compound, space group, system, functional, remark, result, lab value
tetragonal GeMgN2, I-42d, -, r²SCAN, -, formation energy -0.7 eV per atom, -
monoclinic LuO3Y, P2/m, -, r2SCAN+D3(BJ), -, calculated band-gap energy 4.6 eV, -
Cu3VS3Se, R3m, -, PBEsol, -, frequency of the lowest Γ-point optical mode (negative values denote imaginary frequencies) 88.23 cm⁻¹; average high-frequency dielectric constant 7.914; mean long-wavelength refractive index 2.813, -
rhombohedral BInNP, R3m, 5 GPa, PBEsol, -, frequency of the lowest Γ-point optical mode (negative values denote imaginary frequencies) 137.6 cm⁻¹, -
HfTi2WN4, Pmm2, -, SevenNet-0 (machine-learned potential), -, frequency of the lowest Γ-point optical mode (negative values denote imaginary frequencies) 90.17 cm⁻¹, -
tetragonal S2SnSr, P4/mmm, -, HSE06, without LO-TO splitting, highest-frequency Γ mode without LO–TO splitting 231 cm⁻¹, -
rhombohedral Co3IrNb2, R-3m, -, r²SCAN, -, mean density of states in a window of roughly ±0.2 eV centred on EF 1.470 states/eV per atom, -
CsRbAuSb, P21/m, on the lattice of CsRbAgSb, r²SCAN, -, calculated minimum direct energy gap 1.254 eV, -
1T-MnSe2, -, -, rVV10, -, calculated band-gap energy 0.0 eV, -
CSi5, Imm2, -, r²SCAN, without LO-TO splitting, highest-frequency Γ mode without LO–TO splitting 753 cm⁻¹, -
trigonal Ru3Si2Zr, P-3m1, -, PET-OMAD-S (machine-learned potential), -, bulk modulus B 238 GPa, -
cubic ordered VGe0.25Sn0.75, P-43m, -, HSE06, not the ground state, mean density of states in a window of roughly ±0.2 eV centred on EF 0.875 states/eV per atom; spin polarisation in the vicinity of the Fermi level -50.30 %; maximum local spin moment 2.639 Bohr magnetons, -
Mg5STe4, R3m, -, HSE06, doubtful: it includes the strain energy of another functional's geometry, formation energy -1.1 eV per atom, -
tetragonal AlAsO4, I41/amd, -, SevenNet-0 (machine-learned potential), without LO-TO splitting, highest-frequency Γ mode without LO–TO splitting 919 cm⁻¹, -
rhombohedral ordered YTe0.5Se0.5, R3m, uniaxial strain ∥ [11-20]: -1.5%, BEEF-vdW, -, V/N 27 Å³/atom, -
trigonal Al6AsP3Sb2, P3m1, uniaxial strain ∥ [0001]: +0.5%, LC-ωPBE, -, calculated minimum direct energy gap 5.406 eV, -
tetragonal Ga2MgSe4, I-4, constrained to the MgAl2Se4 lattice, LDA, -, calculated minimum direct energy gap 1.730 eV, "unstrained Ga2MgSe4 (defect chalcopyrite-like, tetragonal, I-4): band gap 2.96 eV (powder, 300 K, UV-Vis-NIR diffuse reflectance)"
rhombohedral Ge3SSe4Sn2, R3m, -, PET-OMat-S (machine-learned potential), -, elastic modulus C44 24.66 GPa; Poisson's ratio νH in the Hill approximation 0.266; vL (polycrystal) 3.310 km s⁻¹; transverse elastic wave velocity in the polycrystal 1.870 km s⁻¹; θD from elastic constants 211.6 K, -
monoclinic HRbS, P21/m, "(010) in-plane biaxial strain of +1.5%, no out-of-plane cell relaxation", r²SCAN, without LO-TO splitting, highest-frequency Γ mode without LO–TO splitting 2657 cm⁻¹, -
TiSnO4, I-4m2, -, SCAN+rVV10, -, alloy formation enthalpy from the I41/amd parent compounds TiO2 and SnO2 37.77 meV atom⁻¹, -
rhombohedral KSSeY, R3m, -, PBEsol, -, static εr 12, -
tetragonal Br2Cs2K2O, I4/mmm, -, SevenNet-l3i5 (machine-learned potential), -, elastic modulus C44 0.62 GPa; Poisson's ratio νH in the Hill approximation 0.360, -
tetragonal Cd2Mg3Te6Zn, P-4m2, -, rev-vdW-DF2, -, V/N 34 Å³/atom, -
cubic AuTiZn2, Fm-3m, -, HSE06, without LO-TO splitting, highest-frequency Γ mode without LO–TO splitting 241 cm⁻¹, -
orthorhombic O2Si, C2221, -, r²SCAN, -, V/N 15 Å³/atom, volume 15.08 Å³/atom (diffraction)
triclinic Cd2Mg4SeTe5, P1, -, SevenNet-0 (machine-learned potential), -, formation energy -0.8 eV per atom, -
orthorhombic Cd2HgS2Te, Imm2, -, PET-OMat-S (machine-learned potential), -, V/N 29 Å³/atom, -
trigonal Al2InO6Sc, P-3m1, -, rMS-RPBEl, -, average electron effective mass 0.44 mₑ, -
orthorhombic Ga4Lu2Mn3Ni, C222, -, r²SCAN, not the ground state, calculated band-gap energy 0.0 eV, -
CrIr, Pmma, -, AM05, -, V/N 13 Å³/atom, -
SrMnRhAs2, F222, -, SevenNet-0 (machine-learned potential), -, polycrystalline shear modulus in the Voigt-Reuss-Hill approximation 19.89 GPa; E_Hill 52.76 GPa; Poisson's ratio νH in the Hill approximation 0.326; vL (polycrystal) 3.440 km s⁻¹; transverse elastic wave velocity in the polycrystal 1.747 km s⁻¹; θD from elastic constants 214.2 K, -
MgAg2SnTe4, I-4, -2.4% uniaxial strain along [100], PBE0, -, calculated band-gap energy 1.7 eV, -